HSE06 predicts that TiVMo2O6 [R3] (+1% uniaxial strain along [0001]) (remark: doubtful) has a calculated band gap Eg of 0.0 eV. DD-r2SCANH predicts that SrInAlF6 [P312] (using the CaInAlF6 cell parameters) has a calculated band gap Eg of 6.6 eV. PBE0@PBE gives RbKBrI [P4/mmm] a calculated band gap Eg of 5.9 eV. PBE0 predicts that Tl2Cu2STe [Amm2] has a calculated band gap Eg of 1.6 eV. PBEsol gives Ti5Rh [C2/m] (+2.25% shear strain between [001] and [010]) a calculated band gap Eg of 0.0 eV. HSE06 gives Ag3CoCu6Al2 [Cm] (using the Ru3CoCu6Al2 cell parameters) a calculated band gap Eg of 0.0 eV. HSE06 predicts that Mn5CuGe2 [Amm2] (-3% axial strain in the [010] direction) has a calculated band gap Eg of 0.0 eV. evGW@r2SCAN predicts that lithium orthoantimonate [I4/mmm] has a calculated band gap Eg of 4.9 eV. r²SCAN gives RuNi2Ga [P4/mmm] a calculated band gap Eg of 0.0 eV. HSE06 gives InTe [Fm-3m] (+1.2% uniaxial strain along [111]) a calculated band gap Eg of 0.0 eV. Measurements on unstrained InTe (I4/mcm) find a band gap of 0.22 eV (polycrystal, optical absorption). HSE06 gives a sheet of HfSn2Te6 a calculated band gap Eg of 0.0 eV. GW (G0W0 from PBE) gives ruthenium [Fm-3m] a calculated band gap Eg of 0.0 eV. As measured, Ru (phase not stated) has a band gap of 0 eV (a metal, no gap). r²SCAN predicts that V6RhGa [Pm-3] (under biaxial strain of -0.75% in the (110) plane) has a calculated band gap Eg of 0.0 eV. DD-r2SCANH predicts that Cu2AlGaO4 [P-6m2] has a calculated band gap Eg of 3.2 eV. As measured, CuAl0.5Ga0.5O2 (alloy, R-3m) has a band gap of 2.84 eV (optical absorption). HSE06 gives hexaindium heptasulfide [P2_1/m] (under biaxial strain of -0.75% in the (010) plane) a calculated band gap Eg of 0.7 eV. Experiment gives unstrained In6S7 (P21/m) a band gap of 0.93 eV (optical band-edge spectroscopy). HSE06 predicts that Cd4SnSe2Te3 [Imm2] has a calculated band gap Eg of 0.0 eV. PBEsol+DMFT gives Ba3HfMn2O9 [P3m1] a calculated band gap Eg of 1.8 eV. r2SCAN+rVV10 gives WTi2Ge3 [Amm2] a calculated band gap Eg of 0.0 eV. PBEsol+SOC gives Pu4SeS3 [Pm-3m] (under biaxial strain of +0.8% in the (001) plane) a calculated band gap Eg of 0.0 eV. HSEsol+SOC gives Ga4Al3Sb4As3 [Imm2] a calculated band gap Eg of 0.9 eV. r2SCAN+D3(BJ) predicts that GeBiSe3 [R-3] (remark: doubtful: two programs disagree under rev-vdW-DF2) has a calculated band gap Eg of 0.6 eV. B1WC predicts that GaAl4N2P3 [R3m] has a calculated band gap Eg of 0.5 eV. GFN1-xTB (tight binding) gives zirconium triselenide [Cmcm] (external pressure of 2 GPa) a calculated band gap Eg of 0.0 eV. Experiment gives ZrSe3 (P21/m) an optical gap of 1.1 eV (for indirect transitions, at room temperature, from a Tauc plot of absorption, on a single crystal). LDA (VWN) predicts that CaScSb2 [I4/mmm] (under biaxial strain of +3.6% in the (001) plane) has a calculated band gap Eg of 0.0 eV. HSE06 gives CdMoF6 [R-3] (remark: doubtful: it relaxed to a cell whose proportions differ from the given one's by over 8%) a calculated band gap Eg of 2.3 eV. vdW-DF-cx predicts that C20H20F6O4PS12 [P-1] has a calculated band gap Eg of 0.0 eV. r²SCAN gives Na6AsPS8 [Pm] (uniaxially strained by +2% along [001], zero transverse strain) a calculated band gap Eg of 2.5 eV. PBEsol predicts that copper zinc germanium sulfide [Ama2] (under biaxial strain of -3% in the (001) plane) has a calculated band gap Eg of 0.3 eV. As measured, unstrained Cu2ZnGeS4 (phase not stated) has a band gap of 2.28 eV. HISS predicts that Pd5Ag2Te [I4mm] has a calculated band gap Eg of 0.0 eV. HISS gives Pb3C [Cmme] a calculated band gap Eg of 0.0 eV. HSE06 predicts that CrMo3 [Fm-3m] (external pressure of 5 GPa) has a calculated band gap Eg of 0.0 eV. GW (G0W0 from PBE) gives 1T-SnSe2 [P-3m1] a calculated band gap Eg of 1.2 eV. Experimentally, it has a band gap of 1.0 eV.